Task: estimate the LDA result for a Ce_{V} center in L12 VPd3 (1 in 8).
Answer: total spin moment per cell 8.146 μB and largest local magnetic moment (spin contribution) 1.318 μB

Q: What does v2-sregTM give for the (110) surface of Ba2AuCu (Fm-3m) (8.2 Å film)?
A: The E_vac − EF is 2.49 eV.

Q: What does r²SCAN+rVV10 give for the (010) Ag1 Al3 surface (Pmmn, no. 59) (6.0 Å film) (remark: doubtful)?
A: The DOS within ~0.2 eV of EF is 0.451 states/eV per atom.

Q: What does HSE06 give for the (110) Au1 Mg1 Y2 surface (P4/mmm, no. 123) (5.2 Å film) (remark: doubtful: it includes the strain energy of another functional's geometry)?
A: The E_surf is 1.06 J m⁻².

Task: estimate the PBEsol result for Cr1 Rb1 Se2 (R3m, no. 160).
Answer: cell volume per atom 23.9 Å^3/atom

Q: What does r²SCAN+rVV10 give for a Ta_{In} center (site 2 of 2) in 3R-InSe (1 in 14)?
A: The total spin moment per cell is 2 μB and the largest local magnetic moment (spin contribution) is 1.068 μB.

Q: What does PET-OMat-S (machine-learned potential) give for an Al_{Ru}^0 center (site 1 of 2) in Al6 Co3 Rh1 Ru2 (Pm, no. 6) (36-atom cell, from the pure elements)?
A: The ΔEf is 1.26 eV.

Q: What does vdW-DF3-opt2 give for the (11-20) Al4 As3 Ga1 N2 surface (R3m, no. 160) (7.3 Å film) (remark: doubtful: it includes the strain energy of another functional's geometry)?
A: The E_surf is 0.27 J m⁻².

Q: What does r²SCAN give for Al8 Co2 Fe1 (Immm, no. 71) (remark: not the ground state)?
A: The magnetization M is 0.11 μB per atom.

Q: What does PET-MAD-S 1.6 (machine-learned potential) give for Cs1 Ga1 Se2 (C2/c, no. 15)?
A: The lowest zone-center optical phonon frequency (negative if imaginary) is 29.25 cm-1.

Task: estimate the HSE06 result for the (11-20) Cr1 La2 O6 Zn1 surface (R-3, no. 148) (11.1 Å film).
Answer: calculated energy gap 2.11 eV

Q: What does r²SCAN give for the (110) Ir1 O4 Ru1 surface (I41md, no. 109) (6.7 Å film)?
A: The nearest-neighbor distance averaged over all atoms is 1.923 Å, the geometric slab thickness excluding atomic radii is 6.335 Å and the shortest interatomic contact is 1.889 Å.

Task: estimate the r²SCAN+D3(BJ) result for a V_{S}^0 center (site 1 of 4) in Pt1 S4 Ti1 (P-3m1, no. 164) (36-atom cell, from the pure elements).
Answer: ΔEf 2.43 eV

Task: estimate the HSE06 result for the (010) Ge3 S2 Se3 Sn2 surface (Cm, no. 8) (4.0 Å film).
Answer: valence band maximum below the vacuum level 5.28 eV

Task: estimate the vdW-DF3-opt2 result for a Cu_{Ti} center in antiferrodistortive SrTiO3 (1 in 8).
Answer: calculated widest DOS gap near the Fermi level EF 1.282 eV and calculated E_LUMO − E_HOMO 0.000 eV
When undoped SrTiO3 (perovskite, I4/mcm) is measured, the band gap is 3.22 eV (single crystal, 8 K, photoluminescence).

Q: What does HISS give for the (100) Cu4 Ti1 surface (Pnma, no. 62) (4.5 Å film)?
A: The DOS within ~0.4 eV of EF is 0.387 states/eV per atom.